{"formula": "B1 GdN", "observed": "volume = 15.62 Å³/atom (diffraction)", "xc": "DFT-PBEsol", "volume [Å³/atom]": 14.9}
{"formula": "Lu2Sc2Ge3", "sg": "P-6m2", "case": "at 6 GPa", "xc": "DFT-PBEsol", "volume [Å³/atom]": 23.1}
{"formula": "wurtzite GaSb", "sg": "P63mc", "xc": "DFT-PBE", "volume [Å³/atom]": 30.0}
{"formula": "Sc3InN4", "sg": "C2/c", "xc": "PET-OMat-S (machine-learned potential)", "volume [Å³/atom]": 11.9}
{"formula": "In₂Ga₄As₅Sb", "sg": "P3m1, no. 156", "case": "ε_[11-20] = -1%, uniaxial", "xc": "DFT-r2SCAN", "volume [Å³/atom]": 25.5}
{"formula": "Hf₃ZrO₈", "sg": "P-4m2, no. 115", "case": "ε_biax = +3% in the (110) plane", "xc": "DFT-PBE", "volume [Å³/atom]": 11.8}
{"formula": "KLaTi₂O₆", "sg": "Amm2, no. 38", "xc": "DFT-PBEsol", "volume [Å³/atom]": 11.8}
{"formula": "GaAl₆As₆Bi", "sg": "R3m, no. 160", "xc": "MACE-MPA-0 (machine-learned potential)", "volume [Å³/atom]": 24.5}
{"formula": "Ga₃AlN₄", "sg": "R-3m, no. 166", "xc": "DFT-PBEsol", "volume [Å³/atom]": 9.1}
{"formula": "talmessite (Ca₂MgH₄As₂O₁₀)", "xc": "DFT-PBEsol", "volume [Å³/atom]": 10.4}
{"formula": "Li₂Mn₂CoO₈", "sg": "C2/m, no. 12", "case": "ε_biax = -2% in the (001) plane", "xc": "MACE-MPA-0 (machine-learned potential)", "volume [Å³/atom]": 10.3}
{"formula": "hexagonal ZnTiO₃", "xc": "DFT-PBE", "volume [Å³/atom]": 10.7}
{"formula": "CoAu₂Cu₃", "sg": "P2/m, no. 10", "xc": "DFT-PBE", "volume [Å³/atom]": 13.9}
{"formula": "Mg₃SnSe₂Te₂", "sg": "Pmmm, no. 47", "case": "ε_[001] = +1.5%, uniaxial", "xc": "DFT-PBEsol", "volume [Å³/atom]": 25.0}
{"formula": "Cs-I", "case": "ε_biax = +1.5% in the (111) plane", "observed": "unstrained Cs (Im-3m): volume = 111.66 Å³/atom (78 K, diffraction)", "xc": "DFT-PBEsol", "volume [Å³/atom]": 110.0}
{"formula": "HfMoS₅", "sg": "I4mm, no. 107", "xc": "MACE-MPA-0 (machine-learned potential)", "volume [Å³/atom]": 35.9}